Simulation summary

| formula | space group | method | volume [Å³ per atom] | lab value |
|---|---|---|---|---|
| La4RuPb2 | I-42d | r²SCAN | 31.9 | - |
| hexagonal Zr6CoSn2 | No. 189 | r²SCAN | 21.4 | - |
| LiWN2 | P63/mmc | r²SCAN | 9.6 | - |
| tetragonal Na2TiNiH6 | No. 99 | r²SCAN+rVV10 | 8.6 | - |
| Bi2S2IBr | Pmm2 | r²SCAN+rVV10 | 32.7 | - |
| rhombohedral SrCu2Ga | No. 166 | r²SCAN | 20.7 | volume = 20.96 Å³/atom (diffraction) |
| monoclinic Pt2OsS6 | No. 12 | r²SCAN | 17.6 | - |
| tetragonal Pd4AgCdP | No. 123 | PBEsol | 15.4 | - |
| Na2AuP | Cmcm | r²SCAN | 21.6 | - |
| monoclinic HfZrSe4S2 | No. 6 | r²SCAN+rVV10 | 22.5 | - |
| orthorhombic BaGe5 | No. 74 | r²SCAN+rVV10 | 23.3 | volume = 23.24 Å³/atom (293 K, diffraction) |
| trigonal Bi2B3N3Te4 | No. 150 | r²SCAN+D4 | 23.6 | - |
| rhombohedral NH4GeBr3 | No. 160 | r²SCAN+D4 | 19.8 | - |
| trigonal Ti2NH3 | No. 164 | r²SCAN | 6.8 | - |
| Li2AuTe2 | P-3m1 | r²SCAN+rVV10 | 23.1 | - |
| Na3Li3Sc2F12 garnet | - | r²SCAN | 12.2 | volume = 12.52 Å³/atom (diffraction) |